DFT results

DFT (r2SCAN) run on Hf3Zr3W4N6S8Br4F2 in R3 finished: modulus of rigidity (G) = 20 GPa, E = 50 GPa
r2SCAN+D4 run on TaTeSe in C2/m, #12 finished: modulus of rigidity (G) = 25 GPa, E = 62 GPa
DFT (r2SCAN) run on ZnHfN2 in Pna21, #33 finished: modulus of rigidity (G) = 51 GPa, E = 137 GPa
DFT (r2SCAN) run on Na3LiSi3B9 in R-3m, #166 finished: modulus of rigidity (G) = 54 GPa, E = 133 GPa
DFT (r2SCAN) run on BeAl2Si34C36 in Cm, #8 finished: modulus of rigidity (G) = 193 GPa, E = 449 GPa
DFT (r2SCAN) run on Mg3Ni7B2 in R-3m finished: modulus of rigidity (G) = 71 GPa, E = 183 GPa
DFT (r2SCAN) run on CsNa2Hf6N9 in C2/m, #12 finished: modulus of rigidity (G) = 68 GPa, E = 174 GPa
DFT (r2SCAN) run on Pb12Ti11TcO35F in P1, #1 finished: modulus of rigidity (G) = 45 GPa, E = 112 GPa
DFT (r2SCAN) run on Be2GeSiBN5 in C2, #5 finished: modulus of rigidity (G) = 194 GPa, E = 461 GPa
DFT (r2SCAN) run on Sc2TaN3 in P63/mmc, #194 finished: modulus of rigidity (G) = 197 GPa, E = 473 GPa
DFT (r2SCAN) run on Cu18MnIn9Ga7HfO36 in P3m1 finished: modulus of rigidity (G) = 44 GPa, E = 120 GPa
DFT (r2SCAN) run on alpha-ZnP2 finished: modulus of rigidity (G) = 47 GPa, E = 118 GPa; vs experiment: shear modulus 39.3 GPa (by ultrasound, on a single crystal)
r2SCAN+D4 run on Bi4Se in R-3m finished: modulus of rigidity (G) = 14 GPa, E = 36 GPa
DFT (r2SCAN) run on Na3LiAl4Te8 in P-4, #81 finished: modulus of rigidity (G) = 9 GPa, E = 23 GPa
r2SCAN+rVV10 run on B24SbAs23 in P31m, #157 finished: modulus of rigidity (G) = 137 GPa, E = 311 GPa
DFT (r2SCAN) run on TiMoAl2Si2 in C2, #5 finished: modulus of rigidity (G) = 99 GPa, E = 246 GPa
r2SCAN+U run on MgNiO2 in R-3m, #166 finished: modulus of rigidity (G) = 121 GPa, E = 300 GPa
DFT (r2SCAN) run on Zr4Fe6CoAl in P-3m1, #164 finished: modulus of rigidity (G) = 78 GPa, E = 195 GPa
DFT (r2SCAN) run on RhB in P63/mmc finished: modulus of rigidity (G) = 114 GPa, E = 304 GPa
r2SCAN+rVV10 run on MgHgSeS in R3m, #160 finished: modulus of rigidity (G) = 15 GPa, E = 42 GPa
DFT (r2SCAN) run on TlTa6S4 in P21/c, #14 finished: modulus of rigidity (G) = 25 GPa, E = 64 GPa
r2SCAN+rVV10 run on InIr3Te2S3 in P212121 finished: modulus of rigidity (G) = 84 GPa, E = 213 GPa
r2SCAN+U run on La15Cu16O45(BO3) in Cm, #8 finished: modulus of rigidity (G) = 66 GPa, E = 173 GPa
DFT (r2SCAN) run on MnFe3BAs2 in P42/m, #84 finished: modulus of rigidity (G) = 64 GPa, E = 162 GPa
DFT (r2SCAN) run on Pt2Ti4N3 in P-3m1, #164 finished: modulus of rigidity (G) = 113 GPa, E = 294 GPa
DFT (r2SCAN) run on Ru2W3O12 in Cmm2, #35 finished: modulus of rigidity (G) = 74 GPa, E = 197 GPa
DFT (r2SCAN) run on MgHf3N in P-3m1, #164 finished: modulus of rigidity (G) = 51 GPa, E = 133 GPa
DFT (PBEsol) run on orthorhombic perovskite LaScO3 finished: modulus of rigidity (G) = 83 GPa, E = 215 GPa
DFT (r2SCAN) run on Co4GeP3 in Pm, #6 finished: modulus of rigidity (G) = 118 GPa, E = 295 GPa
DFT (r2SCAN) run on Ti3W2C4N in R-3m, #166 finished: modulus of rigidity (G) = 209 GPa, E = 517 GPa
DFT (r2SCAN) run on Bi2Co2O7 in Fd-3m, #227 finished: modulus of rigidity (G) = 104 GPa, E = 265 GPa
DFT (r2SCAN) run on KWO3 in P63/mmc, #194 finished: modulus of rigidity (G) = 71 GPa, E = 185 GPa